Simulation summary

## SnTa2O6 in C2/c
r²SCAN+rVV10 results
atomic volume: 12.8 Å³/atom
observed: SnTa2O6 (Cc): volume = 12.85 Å³/atom (diffraction)

## OsV2O6 in P21
DFT (r2SCAN) results
net magnetic moment μ: 0.00 μ_B/atom

## RbNiWCl6 in Pmma
r²SCAN+U+rVV10 results
atomic volume: 28.5 Å³/atom

## Ba2SrCl6 in Immm
r²SCAN0 results
atomic volume: 31.3 Å³/atom

## Dy2O2IBr in P4mm
rev-vdW-DF2 results
mass per unit volume: 7.14 g/cc
E_hull (compound itself excluded from the hull): 4 meV per atom

## rutile titanium dioxide
r²SCAN+U results
mass per unit volume: 4.23 g/cc
E_hull (compound itself excluded from the hull): 8 meV per atom
observed: density = 4.2 g/cm³ (rutile, 293 K)

## chromium dioxide (CrO2) in Pnma
r²SCAN+U results
E_f: -2.00 eV per atom
observed: CrO2 (P42/mnm): formation enthalpy = -598 kJ/mol (298 K)

## YTiB4 in Pbam
DFT (r2SCAN) results
mass per unit volume: 4.70 g/cc
E_hull (compound itself excluded from the hull): 116 meV per atom
crystal binding energy relative to isolated atoms: 6.35 eV per atom
DOS at the Fermi level: 0.35 per eV per atom

## BaSrTa2O7 in Immm
DFT (r2SCAN) results
calculated band gap: 2.74 eV

## Hg2NBr in P63/mmc
r²SCAN+rVV10 results
G: 12 GPa
E-modulus: 34 GPa

## Pa2Ru3Si in R-3m
DFT (r2SCAN) results
E_f: -0.72 eV per atom

## TiCu4Be in P-6m2
DFT (r2SCAN) results
atomic volume: 11.9 Å³/atom

## Fe2VO5 in C2/c, element: Fe
r²SCAN, contact part results
B_hf at Fe (Fermi contact term): 24.7 T

## Mo4SbAs3 in Pm
DFT (r2SCAN) results
mass per unit volume: 8.85 g/cc
E_hull (compound itself excluded from the hull): 132 meV per atom
crystal binding energy relative to isolated atoms: 4.34 eV per atom
DOS at the Fermi level: 0.50 per eV per atom

## ErIr2Si in I41/amd, no spin
DFT (PBE) results
G: 63 GPa
E-modulus: 170 GPa

## SrRh3Cu2 in P6/mmm
DFT (r2SCAN) results
calculated band gap: 0.00 eV

## ZrMn6Ga2Ge4 in P6/mmm, double counting: fixed, kelvin: 600
PBEsol+DMFT at 600 K with a fixed double counting results
magnetic-ion contribution to the states at the poorer edge of the DMFT gap (0 if there is no gap or a wide band sets it): 0.0 %

## ThCN in C2/m, no spin
DFT (r2SCAN) results
atomic volume: 17.1 Å³/atom

## Ba2MnTcO6 in R-3m
r²SCAN+U results
E_f: -2.52 eV per atom

## UReOs in Cmcm, no spin
DFT (r2SCAN) results
atomic volume: 17.6 Å³/atom

## KLi(OH)2·H2O in Cc
hybrid DFT (HSE06) results
calculated band gap: 6.23 eV

## Lu3AlO in Pm-3m
DFT (PBE) results
mass per unit volume: 9.63 g/cc
E_hull (compound itself excluded from the hull): 93 meV per atom
crystal binding energy relative to isolated atoms: 5.07 eV per atom
DOS at the Fermi level: 0.69 per eV per atom

## Mn3CoP4 in Pm
DFT (r2SCAN) results
E_f: -0.55 eV per atom

## rutile-type iron(II) fluoride
r²SCAN+U+rVV10 results
mass per unit volume: 4.29 g/cc
E_hull (compound itself excluded from the hull): -194 meV per atom
observed: density = 4.28 g/cm³ (rutile)